First-principles data

- PdSe2 (Pa-3): HSE computed E$_g$ 0.0 eV [measured: PdSe2 (Pbca): band gap 0.4 eV (powder, resistivity)]
- Pt$_6$Al$_2$B (Fm-3m): r²SCAN Pt 5d electron count per atom (filled states) 9.0, DOS-weighted average of E − E$_F$ over occupied Pt 5d states -4.35 eV, Al 3p electron count per atom (filled states) 2.1, DOS-weighted average of E − E$_F$ over occupied Al 3p states -5.38 eV, B 2p electron count per atom (filled states) 2.5, DOS-weighted average of E − E$_F$ over occupied B 2p states -7.04 eV
- In$_{14}$GaBi (P4/mmm): r²SCAN Im ε$_{inter}$ at ħω = 0.5 eV 222, Im ε$_{inter}$ at ħω = 0.75 eV 80, Im ε$_{inter}$ at ħω = 1 eV 45, Im ε$_{inter}$ at ħω = 1.25 eV 38, Im ε$_{inter}$ at ħω = 1.5 eV 30, Im ε$_{inter}$ at ħω = 2 eV 19
- TlBr$_3$ (C2/m): r2SCAN+rVV10 B/G 1.99, P-wave velocity V$_P$ 2.05 km s⁻¹, sound velocity v$_T$ (shear mode) 1.12 km s⁻¹, average elastic wave velocity v$_m$ 1.25 km s⁻¹, Θ$_D$ 117 K, κ$_L$,min 0.24 W/m-K
- Ca$_{10}$VO$_4$(PO$_4$)$_5$F$_2$ (Pm): r2SCAN shifted to the HSE06 gap direct absorption onset at α = 1 μm⁻¹ 5.65 eV, computed blueshift of the absorption onset from the bandgap 0.02 eV, direct absorption onset at α = 10 μm⁻¹ 6.31 eV, direct-transition absorption coefficient α(589 nm) 0.00 per μm, ideal solar cell efficiency η (thickness L = 0.5 μm, direct absorption) 0.0 %
- LaRu4P12 (Im-3): r²SCAN average QTAIM charge of La 1.71 e, average QTAIM charge of Ru 0.06 e, average QTAIM charge of P -0.16 e
- Y3Ir2Ge4 (C2/m): r²SCAN Ge 4p electron count per atom (filled states) 2.9, DOS-weighted average of E − E$_F$ over occupied Ge 4p states -3.35 eV
- BaRhO3 (P63/mmc): r²SCAN magnetization 0.081 T, spin polarization at the Fermi level -56 %